formula	symmetry	method	B<sub>0</sub> [GPa]	measured
trigonal Co1 Fe4 Ni1	P-3m1	r²SCAN	189	-
rutile tantalum(IV) oxide	-	r²SCAN	274	-
CaYSe2	P4/mmm	r²SCAN	68	-
trigonal Lu1 O1 Si3	P-3m1	r2SCAN+rVV10	111	-
PbSnGeTe3	Cm	r2SCAN+rVV10	35	-
hexagonal S6 Th2 Zr1	P-62m	r2SCAN+rVV10	121	-
tetragonal K5 Se3	I4/m	r2SCAN+rVV10	22	-
chalcopyrite-type zinc silicon diphosphide	-	r2SCAN+rVV10	96	bulk modulus = 97.5 GPa (powder)
cubic Bi3 Cd1	Im-3m	r2SCAN+rVV10	52	-
monoclinic Be8 Co1 Ni4	C2/m	r²SCAN	181	-
ZnGaON	P3m1	r²SCAN	174	-
orthorhombic B3 Nb1 W2	Cmcm	r2SCAN+D4	336	-